First-principles data

| crystal | space group | case | method | remark | result | expt. |
|---|---|---|---|---|---|---|
| BiVNbTi | I4/mmm, #139 | biaxial ε∥ = +1%, (100) plane | GGA-PBEsol | - | mean density of states in a window of roughly ±0.2 eV centred on EF 0.749 states/eV per atom; strain energy 2.407 meV atom⁻¹; mean biaxial stress (tension positive) 2.135 GPa | - |
| Au | - | +3% uniaxial strain parallel to [110] | EAM (force field) | - | volume per atom 18.0 Å^3/atom | unstrained Au (Fm-3m): volume 16.96 Å³/atom (diffraction) |
| CoPd5 | P-62m | - | LDA | - | mean density of states in a window of roughly ±0.2 eV centred on EF 1.464 states/eV per atom; electron spin polarization in an energy window around EF -68.04 %; largest on-site spin moment 2.098 Bohr magnetons | - |
| Ti2HfSiC4 | P3m1, #156 | - | GGA-PBEsol | - | K0 172 GPa | - |
| BaMgC4 | Cmmm | - | HSE12 | - | calculated band gap 3.53 eV | - |
| Sc2O2S | Immm | - | GGA-PBEsol | - | volume per atom 15.4 Å^3/atom | Sc2O2S (P63/mmc): volume 13.43 Å³/atom (diffraction) |
| Ta2Ga5Co | C222 | - | MACE-MPA-0 (machine-learned potential) | - | K0 155 GPa | - |
| WRu3Ge4 | R3 | - | optB88-vdW | - | volume per atom 15.1 Å^3/atom | - |
| AlLiNa2I4 | I4/mmm, #139 | - | WC | - | elastic modulus C13 6.78 GPa; elastic modulus C33 44.30 GPa; elastic modulus C44 5.67 GPa; Poisson's ratio (Voigt–Reuss–Hill average) 0.286; longitudinal wave velocity of the polycrystalline aggregate 2.878 km/s; speed of sound (shear waves, polycrystal) 1.577 km/s | - |
| Zn3Cd2Te5 | I-4m2, #119 | - | GGA-PBEsol | without LO-TO splitting | highest Γ-point phonon frequency 190 cm-1 | - |
| CaBr2 | Fm-3m, #225 | - | HSE | - | volume per atom 30.4 Å^3/atom | CaBr2 (Pnnm): volume 32.74 Å³/atom (diffraction) |
| Co2ZrHfAs2 | P-4m2, #115 | - | PBEsol+U | - | volume per atom 15.6 Å^3/atom | - |